| Formula | Symmetry | Case | lab value | Functional | Calculated smallest direct gap [eV] |
|---|---|---|---|---|---|
| CaHCl (calcium hydride chloride) | P4/nmm, no. 129 | - | - | GW (G0W0@LDA) | 6.187 |
| AlN (aluminum nitride) | Fm-3m, no. 225 | -1% strain applied along the [111] axis | AlN (F-43m): smallest direct gap 5.93 eV (film, spectroscopic ellipsometry) | GW (G0W0@PBE) | 7.066 |
| ordered W$_{0.5}$Mo$_{0.5}$S$_2$ | P-6m2, no. 187 | - | W0.5Mo0.5S2 (alloy, 2H, P63/mmc): smallest direct gap 1.94 eV (80 K, reflectance spectroscopy) | PBEsol0 | 2.869 |
| alpha-cuprous aluminum tetrachloride | - | - | optical gap 4.3 eV (powder, diffuse reflectance edge) | HSE06 hybrid DFT | 4.647 |
| Li$_2$W$_2$O$_7$ (lithium ditungstate) | P-1, no. 2 | -1% (001) biaxial strain | unstrained Li2W2O7 (P-1): optical gap 4.03 eV (powder, absorption onset in UV-Vis diffuse reflectance) | optB88-vdW | 3.655 |
| CaPbTi2O6 | P4mm | +0.75% uniaxial strain along [110] | - | DFT (PBE) | 2.343 |
| Sn$_2$BiTaO$_6$ | Pmm2, no. 25 | - | - | HSE06 hybrid DFT | 2.626 |
| ordered In$_{0.25}$Ga$_{0.75}$Se | P3m1, no. 156 | - | - | HSE06@PBE | 1.307 |
| Ba2ZrPbO6 | P4/mmm | +3% uniaxial strain along [001] | - | GW (G0W0@PBE) | 0.877 |
| CdI2-type nickel dioxide | - | - | - | LDA (VWN) | 0.961 |
| ordered Mg$_{0.4}$Zn$_{0.6}$O | Imm2, no. 44 | -0.5% (010) biaxial strain | Mg0.4Zn0.6O (alloy, wurtzite, P63mc): optical gap 4.35 eV (film, 298 K, direct-gap plot, excitonic edge, barrier layer, optical transmittance) | DFT (PBE) | 1.605 |
| wurtzite-derived β-copper gallium oxide | - | - | band gap 1.47 eV (powder, diffuse reflectance absorption edge) | DFT (PBEsol) | 0.172 |
| Rb2HgF4 | I4/mmm | - | - | r2SCAN meta-GGA | 3.826 |
| Ga$_2$AlBN$_4$ | Pm, no. 6 | -2% (001) biaxial strain | - | HSE06@PBE | 3.540 |
| MgZnO2 | Cm | - | MgZnO2 (alloy, P63mc): band gap 4.5 eV (film) | HSE06@PBE | 3.599 |
| Pb2ZrTiO6 | I4mm | -2.4% biaxial strain in the (001) plane | - | HSE06 hybrid DFT | 3.897 |
| Y3GeN3O2 | Fmm2 | - | - | DFT (PBEsol) | 2.422 |
| gamma-gallium selenide | R3m, no. 160 | +1.5% (0001) biaxial strain | unstrained GaSe (R3m): band gap 2.0 eV | TASK | 1.661 |
| Bi$_2$ScAlO$_6$ | P4/mmm, no. 123 | at a pressure of 10 GPa | - | DFT (PBEsol) | 1.261 |
| hexagonal InGaO3 | P63/mmc | - | InGaO3 (β-Ga2O3 type, C2/m): band gap 3.3 eV (approximate) | DFT (PBE) | 1.837 |
| ordered In$_{0.5}$Al$_{1.5}$O$_3$ | R3, no. 146 | (10-10) in-plane biaxial strain of +1.5%, no out-of-plane cell relaxation | - | DFT (PBEsol) | 3.509 |
| GeSi$_2$O$_6$ | C2, no. 5 | +1.5% [001] uniaxial strain, lateral dimensions fixed | - | HSE06@PBE | 6.642 |
| ordered Hf$_{0.75}$Zr$_{0.25}$O$_2$ | P-4m2, no. 115 | - | - | GW (G0W0@PBE) | 6.015 |
| ordered SnZr$_{0.5}$Ti$_{0.5}$O$_3$ | R3m, no. 160 | - | - | r2SCAN meta-GGA | 2.515 |